orthorhombic ZnGeN2 (space group Pna21) | vdW-DF2 | lattice constant a 5.630 Å | b 6.630 Å | c 5.370 Å; vs measured: a = 5.467, b = 6.446, c = 5.191 Å (powder XRD, on the paper's own axes)
Ba2V4Te3O18 (space group C2/c) | r2SCAN0 | lattice constant a 19.735 Å | b 5.688 Å | c 14.764 Å | lattice angle β 99.15 deg